Simulation summary

Task: estimate the HSE06 result for TiNb2Ga4 [I4/mmm].
Answer: DOS within ~0.2 eV of EF 0.203 states/eV per atom

Task: estimate the r²SCAN result for the (001) surface of Ni5Pt6P [Immm] (11.5-Å-thick slab).
Answer: DOS within ~0.2 eV of EF 0.975 states/eV per atom, spin polarization near the Fermi level -53.78 % and maximum local spin moment 1.059 Bohr magnetons

Task: estimate the vdW-DF3-opt1 result for Au3Sb2 [R-3m].
Answer: DOS within ~0.2 eV of EF 0.436 states/eV per atom

Q: What does PBEsol give for the (10-10) surface of Sc2S [P63/mmc] (11.9-Å-thick slab)?
A: The DOS within ~0.2 eV of EF is 1.333 states/eV per atom.

Task: estimate the r2SCAN+SOC result for the (010) surface of W2Si [Fddd] (8.4-Å-thick slab).
Answer: DOS within ~0.2 eV of EF 0.651 states/eV per atom

Q: What does PBEsol give for the (11-20) surface of Ti2PtCuAl2 [P-6m2] (6.5 Å film)?
A: The DOS within ~0.2 eV of EF is 0.983 states/eV per atom.

Q: What does HISS give for a slab model of the (100) surface of Cu2YSi2 (thickness ≈ 8 Å)?
A: The DOS within ~0.2 eV of EF is 0.282 states/eV per atom.

Task: estimate the TM result for the (110) surface of nickel monoboride [I41/amd] (4.1-Å-thick slab).
Answer: DOS within ~0.2 eV of EF 0.366 states/eV per atom

Q: What does r2SCAN+rVV10 give for NiHf2AsP [P63/mmc]?
A: The DOS within ~0.2 eV of EF is 0.196 states/eV per atom.

Task: estimate the PBEsol result for a slab model of the (010) surface of VTiO4 (film thickness ca. 8 Å, Miller indices {100} in the underlying tetragonal lattice, Se substitution at the outermost O positions).
Answer: DOS within ~0.2 eV of EF 0.499 states/eV per atom, spin polarization near the Fermi level 76.11 % and maximum local spin moment 0.863 Bohr magnetons

Q: What does LDA give for the (001) surface of Ag4SnSe5 [I4/m] (5.5 Å film)?
A: The DOS within ~0.2 eV of EF is 0.571 states/eV per atom.

Q: What does HISS give for the (110) surface of Au4ZrSc5 [P4/mmm] (4.7-Å-thick slab)?
A: The DOS within ~0.2 eV of EF is 0.695 states/eV per atom.

Q: What does LDA give for the (100) surface of Nb5Au [Cmmm] (4.6 Å film)?
A: The DOS within ~0.2 eV of EF is 1.183 states/eV per atom.

Q: What does r²SCAN give for HgPdLa [P-62m]?
A: The DOS within ~0.2 eV of EF is 0.684 states/eV per atom.

Q: What does r²SCAN give for the (10-10) surface of Zr2TiAl3 [P63/mmc] (9.3 Å film)?
A: The DOS within ~0.2 eV of EF is 0.966 states/eV per atom.

Task: estimate the LDA result for a slab model of the (0001) surface of RuV2 (~13 Å slab cut parallel to the {111} planes of the cubic parent structure).
Answer: DOS within ~0.2 eV of EF 0.955 states/eV per atom

Task: estimate the r²SCAN result for the (100) surface of CuScMg2 [I4/mmm] (11.1-Å-thick slab) (remark: doubtful).
Answer: DOS within ~0.2 eV of EF 0.620 states/eV per atom

Q: What does r²SCAN give for the (11-20) surface of PtPd3 [P-6m2] (4.1 Å film)?
A: The DOS within ~0.2 eV of EF is 2.173 states/eV per atom.

Task: estimate the r²SCAN result for a (001) film of MoCo2 (about 8 Å thick ({0001} on the underlying hexagonal axes), with Ru for the outermost Co).
Answer: DOS within ~0.2 eV of EF 1.009 states/eV per atom

Task: estimate the EV93 result for W2P3 [C2/m].
Answer: DOS within ~0.2 eV of EF 0.326 states/eV per atom

Task: estimate the r²SCAN result for a slab model of the (11-20) surface of Pd2AsTe (thickness ~8 Å, S replacing the outermost Te atoms) (remark: doubtful).
Answer: DOS within ~0.2 eV of EF 0.421 states/eV per atom

Task: estimate the HSE06 result for the (11-20) surface of CuAg3Co2 [P3m1] (8.1-Å-thick slab).
Answer: DOS within ~0.2 eV of EF 0.269 states/eV per atom, spin polarization near the Fermi level 4.73 % and maximum local spin moment 2.225 Bohr magnetons

Task: estimate the HSE06 result for the (100) surface of Nb2HfSi2 [P4/mbm] (6.8-Å-thick slab).
Answer: DOS within ~0.2 eV of EF 0.761 states/eV per atom

Q: What does HSE06 give for plutonium monobismuthide [Fm-3m] (remark: not the ground state)?
A: The DOS within ~0.2 eV of EF is 1.355 states/eV per atom, the spin polarization near the Fermi level is 81.73 % and the maximum local spin moment is 5.116 Bohr magnetons.
In experiments on it, the ordered moment is 0.5 μB (for Pu).

Q: What does HSE06 give for the (100) surface of V3C [Pmmn] (10.4 Å film)?
A: The DOS within ~0.2 eV of EF is 0.609 states/eV per atom.

Task: estimate the PBEsol result for the (110) surface of Ag2RhSr4 [C2/m] (4.4-Å-thick slab).
Answer: DOS within ~0.2 eV of EF 0.590 states/eV per atom

Task: estimate the r²SCAN result for a slab model of the (111) surface of In3Yb (thickness ~8 Å, Ga replacing the outermost In atoms) (remark: doubtful).
Answer: DOS within ~0.2 eV of EF 0.926 states/eV per atom

Task: estimate the HSE06 result for the (010) surface of Ga2Co4Ca3 [C2/m] (8.2-Å-thick slab).
Answer: DOS within ~0.2 eV of EF 0.285 states/eV per atom, spin polarization near the Fermi level 42.29 % and maximum local spin moment 1.966 Bohr magnetons

Q: What does mBEEF give for NbFeNiGa [I-4m2]?
A: The DOS within ~0.2 eV of EF is 0.341 states/eV per atom and the mean Fermi velocity ⟨vF⟩ is 2.085 10⁵ m/s.

Q: What does PBEsol give for In2AuBaSi [I4mm]?
A: The DOS within ~0.2 eV of EF is 0.349 states/eV per atom, the modulus of rigidity (Hill average) is 29.30 GPa, the Hill-averaged Young's modulus is 75.97 GPa, the elastic constant C11 is 82.35 GPa, the elastic constant C12 is 49.34 GPa and the elastic constant C13 is 48.95 GPa.

Task: estimate the r²SCAN result for the (11-20) surface of CrMoWC3 [P3m1] (5.7-Å-thick slab).
Answer: DOS within ~0.2 eV of EF 0.549 states/eV per atom

Q: What does mBEEF give for the (100) surface of OsCeSi3 [I4mm] (8.3-Å-thick slab)?
A: The DOS within ~0.2 eV of EF is 0.940 states/eV per atom.